Compound & Symmetry & System & Functional & Remark & Result & expt. \\
\hline
antimonselite (Sb$_{2}$Se$_{3}$) & - & - & optB86b-vdW & without LO-TO splitting & highest phonon wavenumber at q = 0 (without LO–TO splitting) 213 cm⁻¹ & highest zone-centre phonon = 213 cm⁻¹ (at 300 K, by Raman spectroscopy, on a single crystal) \\
Nb$_{2}$Rb$_{3}$AsSe$_{11}$ & Cc & - & vdW-DF2 & - & mean atomic volume 32.8 A^3/atom & volume = 29.12 Å³/atom (diffraction) \\
ZnSeO3 & Pbca & - & r²SCAN & - & atomization energy per atom 3.68 eV per atom & - \\
EuPO$_{4}$ & P2$_{1}$/c & - & revPBE & - & E$_{form}$ -2.52 eV per atom & formation enthalpy = -1870 kJ/mol (powder, 298 K, oxide melt solution calorimetry) \\
scheelite-type WBaO$_{4}$ & I4$_{1}$/a & - & PBE+U & without LO-TO splitting & highest phonon wavenumber at q = 0 (without LO–TO splitting) 902 cm⁻¹ & highest zone-centre phonon = 924 cm⁻¹ (scheelite, tetragonal, powder, Raman) \\
P$_{2}$Se$_{5}$ & P2$_{1}$/c & - & rVV10 & - & E$_{form}$ 0.02 eV per atom & - \\
MnB$_{4}$ & P2$_{1}$/c & - & rVV10 & - & C$_{33}$ 525 GPa; C$_{44}$ 233 GPa; C$_{66}$ 228 GPa & - \\
wurtzite GaN & P6$_{3}$mc & - & r²SCAN+D3 & - & lattice parameter a 3.174 Å; c-axis lattice parameter 5.168 Å & a = 3.189, c = 5.186 Å (wurtzite, single crystal, 5e+19 carriers per cm³, 298 K, high-pressure grown platelets) \\
skutterudite RhSb$_{3}$ & - & - & PBE+D3 & - & lattice parameter a 9.266 Å & a = 9.23 Å (CoAs3 type) \\
zinc-blende InP & F-43m & - & r²SCAN+D4 & - & static relative permittivity 12.5 & static permittivity = 12.4 (cubic) \\
V$_{3}$LiO$_{8}$ & P2$_{1}$/m & - & LDA & - & NAC-corrected ω$_{max}$ at Γ 1055 cm⁻¹ & - \\
HfAg & P4/nmm & - & r²SCAN+D3 & - & E$_{form}$ -0.12 eV per atom & - \\
NiGd & Cmcm & - & vdW-DF2 & - & Gd spin moment 6.95 μ_B; Ni spin moment 0.02 μ_B & ordered moment = 0.11 μB (orthorhombic CrB type, for Ni, 25 K, Ni L2) \\
rutile (TiO$_{2}$) & - & - & BLYP & - & high-frequency dielectric constant ε$_{∞}$ 7.88 & electronic permittivity = 7.37 (rutile, weighted mean over directions) \\
cotunnite-type SnCl$_{2}$ & Pnma & - & B3LYP & it relaxed far from the starting structure & calculated minimum vertical gap between the valence and conduction bands 4.39 eV & band gap = 3.9 eV \\
xenotime TmPO$_{4}$ & - & - & r²SCAN+D4 & - & incompressibility 169 GPa & bulk modulus = 144 GPa (zircon, 300 K, high-pressure XRD) \\
EuKPSe$_{4}$ & P2$_{1}$/m & - & rVV10 & - & Eu spin moment 6.71 μ_B & - \\
rock-salt CoO & Fm-3m & - & rev-vdW-DF2 & the mean of the levels into which its lower symmetry splits it; the same as its TO mode, since it is a metal in this method & zone-centre longitudinal optic mode frequency 360 cm⁻¹ & zone-centre LO phonon = 542 cm⁻¹ (NaCl structure) \\
α-quartz-type GaAsO$_{4}$ & P3$_{1}$21 & - & revPBE+D3 & - & calculated minimum vertical gap between the valence and conduction bands 3.36 eV & - \\
monticellite (CaMgSiO4) & Pnma & - & revPBE+D3 & - & incompressibility 104 GPa & bulk modulus = 113 GPa (olivine, single crystal, 300 K, isothermal, K' fixed at 4, natural sample with minor Fe, high-pressure X-ray diffraction) \\
HgF & I4/mmm & - & PBE0 & - & calculated minimum vertical gap between the valence and conduction bands 4.56 eV & - \\
fluorite CdF$_{2}$ & - & - & HSE & of the electrons alone, at long wavelengths & n 1.58; birefringence 0.000 & refractive index = 1.55 (at 589 nm) \\
Tl$_{3}$PS$_{4}$ & Pnma & - & HSE06, corrected for spin-orbit coupling & - & calculated minimum vertical gap between the valence and conduction bands 2.82 eV & band gap = 2.2 eV (from P K emission and absorption edges, error 0.3 eV, X-ray emission and absorption) \\
fluorite-type SrCl$_{2}$ & - & - & HSEsol & - & mean atomic volume 27.5 A^3/atom & volume = 28.23 Å³/atom (diffraction) \\
Li$_{2}$WO$_{6}$Te & P2$_{1}$/c & - & PBE+U & - & E$_{form}$ -2.05 eV per atom & - \\
scheelite ZrGeO$_{4}$ & - & - & GGA-PBEsol & - & modulus of elasticity in shear (isotropic) 90.4 GPa; isotropic modulus of elasticity E 239 GPa; aggregate Poisson's ratio 0.321; C$_{11}$ 406 GPa; C$_{12}$ 174 GPa; C$_{13}$ 136 GPa & - \\
BaV$_{2}$O$_{6}$·H$_{2}$O & P2$_{1}$2$_{1}$2$_{1}$ & on the r2SCAN structure & r²SCANh & - & calculated minimum vertical gap between the valence and conduction bands 4.45 eV & - \\
chalcocyanite (CuSO$_{4}$) & - & - & optB86b-vdW & - & E$_{form}$ -1.12 eV per atom & formation enthalpy = -771.4 kJ/mol, or -1.333 eV/atom (298 K) \\
A15 Nb3Sn & Pm-3n & - & vdW-DF3-opt2 & - & lattice parameter a 5.283 Å & a = 5.28 Å (Cr3Si type (cP8), Nb-rich side) \\
monazite-type CrPbO$_{4}$ & - & - & BLYP, Reuss's bound, as under hydrostatic pressure & - & incompressibility 13 GPa & bulk modulus = 57 GPa (powder, 295 K, X-ray diffraction in a diamond cell) \\
SrHfO3 & Pnma & - & HSE & - & calculated minimum vertical gap between the valence and conduction bands 5.85 eV & SrHfO3 (Pnma): band gap = 6.1 eV (film, spectroscopic ellipsometry) \\
CoB & Pnma & - & r²SCAN+D4 & - & magnetic moment per atom 0.00 μB per atom & - \\